compound; space group; theory; remark; result; experiment
C₁₅H₁₃ClN₄O₂; P-1; r²SCAN+rVV10; -; "formation energy relative to the convex hull 257 meV per atom; atomization energy per atom 5.06 eV atom⁻¹; density ρ 1.46 g/cm3"; -
YNi₆Si₄; P-6m2; DFT-r2SCAN; -; "electric field gradient (EFG) Vzz at yttrium nuclei -4.36 ×10²¹ V/m²; Y-site field-gradient asymmetry parameter 0.00"; -
Ca₄Zn₃Al; R-3m; DFT-r2SCAN; -; "CIELAB lightness L* 78; color coordinate a* -4; colour coordinate b* -6; chroma in the CIE L*a*b* colour space 7"; -
La₃Fe₂Si₂N₃; I4/mmm; DFT-r2SCAN; -; enthalpy of formation -1.13 eV atom⁻¹; -
TaFePd14; P4/mmm; r²SCAN + spin-orbit coupling; -; "MAE per unit volume -0.24 MJ/m³; magnetic anisotropy energy (MAE) -0.36 meV per magnetic atom; spin contribution to the magnetization 0.23 T"; -
C₇H₇BBr₂O₄; P-1; r²SCAN+rVV10; -; "n(C 2p) per atom summed over filled states 2.7; occupied C 2p band center relative to the valence band maximum -4.79 eV; n(H 1s) per atom summed over filled states 0.5; occupied H 1s band center relative to the valence band maximum -6.46 eV; n(B 2p) per atom summed over filled states 1.3; occupied B 2p band center relative to the valence band maximum -5.00 eV"; -
MgHfPt; Pnma; DFT-r2SCAN; -; "unscreened Drude ħω_p 3.34 eV; minimum unscreened plasma energy over polarizations 3.05 eV; lowest-energy plasmon 14.28 eV; solar absorptance at zero transmittance 46 %; visible light transmission (VLT) through a 10 nm film 37 %; spectral extent of optical hyperbolicity 0.00 eV"; -
ScRhAs; Pnma; DFT-r2SCAN; -; "distance between the nearest rhodium and arsenic atoms 2.48 Å; distance between the nearest scandium and arsenic atoms 2.77 Å"; -
RbU(SO4)2; P63/mmc; r²SCAN+U shifted to the HSE06 gap; -; "ordinary index no at 589 nm (E ⊥ c) 1.72; refractive index at 589 nm for light polarized along c 1.71"; -
La₂InGa₂; P4/mbm; DFT-r2SCAN; -; "In quadrupolar coupling magnitude 115 MHz; highest nuclear quadrupole resonance frequency of indium 19.2 MHz; electric field gradient (EFG) Vzz at gallium nuclei -8.14 ×10²¹ V/m²; Ga-site field-gradient asymmetry parameter 0.80; Ga quadrupolar coupling magnitude 33.7 MHz; highest nuclear quadrupole resonance frequency of gallium 18.5 MHz"; -
Ca₂GaSi; P2₁/m; DFT-r2SCAN; -; volume per atom 25.0 Å³ per atom; -
Ta6RhIr; Pm-3; DFT-r2SCAN; metallic, and in good metals electrons carry most of the heat; "electronic thermal conductivity κe at 300 K estimated using the Wiedemann-Franz law 37 W m⁻¹ K⁻¹; B/G 1.96; vl 4.97 km s⁻¹; vt 2.74 km s⁻¹; Debye-averaged speed of sound 3.06 km s⁻¹; θD 354 K; minimum phonon thermal conductivity 0.88 W m⁻¹ K⁻¹"; -
C₉H₉N₃O₆RbS₂V; P-1; r²SCAN + spin-orbit coupling; -; "magnitude of the valence-band spin splitting 0.00 meV; coefficient α of the SOC-induced valence-band spin splitting 0.00 eV Å; energy separation of the spin-split conduction bands 0.00 meV; conduction band spin splitting parameter αc 0.00 eV Å"; -
BaPd2SnBi; P21/m; r²SCAN+rVV10; -; "avg. Bader charge (Ba) 1.29 e; avg. Bader charge (Pd) -0.73 e; avg. Bader charge (Sn) 0.24 e; avg. Bader charge (Bi) -0.06 e"; -
C₇H₇Cl₂NO₂S; P-1; r²SCAN+rVV10; -; volume per atom 11.3 Å³ per atom; volume = 12.02 Å³/atom (299 K, diffraction)
cubic rubidium magnesium fluoride; -; DFT-r2SCAN; -; "B/G 1.54; vl 5.88 km s⁻¹; vt 3.46 km s⁻¹; Debye-averaged speed of sound 3.84 km s⁻¹; θD 481 K; minimum phonon thermal conductivity 1.3 W m⁻¹ K⁻¹"; -
La₂ScHfAs₄; P2/m; DFT-r2SCAN; -; computed band-gap energy (incl. SOC) 0.00 eV; -
Hf₃TiC₂As₂; P3m1; DFT-r2SCAN; -; "distance between the nearest titanium and carbon atoms 2.27 Å; distance between the nearest hafnium and carbon atoms 2.31 Å; distance between the nearest titanium and arsenic atoms 2.60 Å; distance between the nearest hafnium and arsenic atoms 2.71 Å"; -
Mn2Rh5SiB2; P4/mbm; DFT-r2SCAN; -; "distance between the nearest rhodium and boron atoms 2.15 Å; distance between the nearest rhodium and silicon atoms 2.49 Å; distance between the nearest manganese and boron atoms 2.59 Å"; -
TiMoN; P4/nmm; DFT-r2SCAN; -; "R at λ = 450 nm 54 %; R at λ = 550 nm 60 %; R at λ = 633 nm 57 %; R at λ = 650 nm 56 %"; -
Fe₂CoIr₉; P4/mmm; DFT-r2SCAN; -; K0 310 GPa; -
V₂RuRh₃; P2/m; DFT-r2SCAN; -; "elastic constant C44 107 GPa; elastic constant C55 109 GPa; elastic constant C66 120 GPa; elastic constant C15 -8.9 GPa; elastic constant C25 8.1 GPa; elastic constant C35 6.5 GPa"; -
In₂TaCl₆; I4/mmm; r²SCAN+rVV10; -; effective mass of holes in the a–b plane 1.4 mₑ; -
K₃CeAc₂Se₆; C2/m; r²SCAN+rVV10; -; "⟨V_Bader⟩(K) 22.0 Å3; ⟨V_Bader⟩(Ce) 21.8 Å3; ⟨V_Bader⟩(Ac) 26.0 Å3; ⟨V_Bader⟩(Se) 42.7 Å3"; -